DFT results

HSEsol gives the (0001) facet of 4H diamond (carbon) (P63/mmc, No. 194) (8.3 Å film, hydrogen-capped) a calculated minimum direct energy gap of 3.424 eV. Experimentally, C (Fd-3m) has a smallest direct gap of 7.06 eV (extrapolated to 0 K, by spectroscopic ellipsometry, on type IIa diamond, or 7.14 eV by another analysis of the spectra).

GGA-PBE gives a (0001) film of lanthanum chloride (about 9 Å thick, with F for the outermost Cl) a calculated minimum direct energy gap of 4.215 eV.

GGA-PBE gives cadmium telluride(1 1 0) surface (9.4 Å film) a calculated minimum direct energy gap of 1.373 eV. Experimentally, bulk CdTe (zincblende, F-43m) has a band gap of 1.43 eV (298 K).

DFT-LDA gives lead oxalate (P-1, No. 2) a calculated minimum direct energy gap of 2.655 eV.

revPBE+D3(BJ) predicts that arsenic triselenide (C2/m, No. 12) has a calculated minimum direct energy gap of 0.648 eV. Experimentally, As2Se3 (phase not stated) has a smallest direct gap of 2.2 eV (single crystal, optical absorption and photoconduction).

rSCAN gives InGaSSe (R3m, No. 160) a calculated minimum direct energy gap of 0.906 eV.

DFT-LDA gives the (010) surface of BeCd4Se2Te3 (Cm) (8.7 Å film) a calculated minimum direct energy gap of 1.466 eV.

PBEsol+D3(BJ) predicts that the (11-20) surface of InAlPSb (R3m) (8.5 Å film) has a calculated minimum direct energy gap of 1.175 eV.